First-principles data

crystal; symmetry; system; theory; remark; result; measured
BeLaMn12; Fm-3c; -; DFT-PBE; -; maximum site-projected spin moment 0.000 μB; -
Nb2CN; P4/mmm; -; DFT-PBE; -; "product of resistivity and electron mean free path, averaged over directions 5.856 10⁻¹⁶ Ω m²; basal-plane ρλ 5.926 10⁻¹⁶ Ω m²; c-axis resistivity–mean free path product 5.721 10⁻¹⁶ Ω m²; Poisson's ratio (Hill) 0.257; longitudinal wave velocity of the polycrystalline aggregate 8.241 km/s; aggregate shear-wave velocity VS 4.714 km/s"; -
Ga4CdAs4S; R3m; -; DFT-PBEsol; -; calculated energy gap 0.4 eV; -
VZrHf2O8; Cmmm; -; DFT-PBEsol; -; formation energy -3.2 eV/atom; -
TlI (thallous iodide); F-43m; -; GW (G0W0 from PBE); -; calculated energy gap 4.2 eV; TlI (Cmcm): band gap = 2.87 eV (single crystal, 2 K, polarised reflectance)
Ni2YNaF8; I422; -; DFT-r2SCAN; -; net magnetic moment μ 0.3 μ_B/atom; -
SrZn2Sb2; P-3m1; +3% uniaxial strain along [11-20]; DFT-r2SCAN; -; "energy difference ΔE with respect to the unstrained lattice 5.441 meV atom⁻¹; uniaxial stress σ (positive in tension) 2.196 GPa"; -
Co2Fe2N; P4/mmm; at 7.5 GPa; vdW-DF-C09; -; net magnetic moment μ 1.5 μ_B/atom; -
Al2LuLaO6; P-3m1; on the lattice of YLuAl2O6; AM05; -; calculated direct band gap 3.854 eV; -
RuWP2Cl2; P-6m2; -; DFT-r2SCAN; -; electronic density of states near the Fermi level (within about 0.2 eV) 0.441 states/eV per atom; -
Cu3Pt2; R-3m; -; MEAM (force field); -; minimum optical phonon frequency ω_min at the Γ point (imaginary modes negative) 55.33 cm-1; -
CoMgGeO4; Pnma; -; DFT-r2SCAN; -; net magnetic moment μ 0.0 μ_B/atom; -
In4Te2SeS; P3m1; -; PBE+D3(BJ); -; cell volume per atom 32 Å³ per atom; -
breithauptite (nickel monoantimonide); P63/mmc; -; DFT-r2SCAN; doubtful: it includes the strain energy of another functional's geometry; formation energy -0.3 eV/atom; formation enthalpy = -66.2 kJ/mol (γ)
Fe2CoCu; P2/m; -; DFT-PBE; -; "electronic density of states near the Fermi level (within about 0.2 eV) 0.858 states/eV per atom; average vF 2.985 10⁵ m/s; spin polarisation of the electronic states near the Fermi level -56.25 %; maximum site-projected spin moment 2.538 μB"; -
AgAuMg2; Fm-3m; +3% biaxial strain in the (111) plane, other dimensions held; DFT (LDA); doubtful; energy difference ΔE with respect to the unstrained lattice 18.25 meV atom⁻¹; -
Sc3AlN4; I4/mmm; -; DFT (LDA); -; cell volume per atom 10 Å³ per atom; -
rutile stannic oxide; -; -1.5% uniaxial strain along [100]; DFT-PBE; -; minimum optical phonon frequency ω_min at the Γ point (imaginary modes negative) 116.9 cm-1; -
NbTi4N5; R-3m; -; DFT-PBE; -; electronic density of states near the Fermi level (within about 0.2 eV) 0.381 states/eV per atom; -
AlInS3; Cm; -; PBE+D3(BJ); -; εs 20; -
ZrWC2; R-3m; -; AM05; -; cell volume per atom 11 Å³ per atom; -
PtHfS2Se2; Pm; -; PBE+D3(BJ); -; cell volume per atom 21 Å³ per atom; -
SnCdS2; R3m; -; optB86b-vdW+U; -; hole eff. mass (directional harmonic avg.) 0.894 m₀; -
MgZnSSe; P3m1; -; GW (G0W0 from PBE); -; calculated direct band gap 2.958 eV; -
PtCoSi2; P21; +2.25% biaxial strain in the (010) plane; DFT-PBE; -; calculated energy gap 0.0 eV; -
YInO3; P3m1; -; DFT-PBEsol; -; formation energy -2.6 eV/atom; -
Ge2N2O; Cmc21; -; DFT-PBEsol; doubtful; formation energy -0.6 eV/atom; -
VBa3LiO6; R-3c; -; PBE+U; -; maximum site-projected spin moment 0.000 μB; -
Ag3V; Pm-3m; -0.5% uniaxial strain along [111]; DFT-PBEsol; -; "electronic density of states near the Fermi level (within about 0.2 eV) 0.710 states/eV per atom; average vF 3.339 10⁵ m/s; spin polarisation of the electronic states near the Fermi level 39.37 %; maximum site-projected spin moment 2.982 μB"; -
ZnMg3S4; R-3m; at 6 GPa; DFT-PBE; -; cell volume per atom 17 Å³ per atom; -
TaNbC2; Cm; -; r2SCAN+SOC; -; electronic density of states near the Fermi level (within about 0.4 eV) 0.315 states/eV per atom; -
GeSi9; I-4m2; +0.8% uniaxial strain along [100]; GFN1-xTB (tight binding); -; calculated energy gap 0.4 eV; -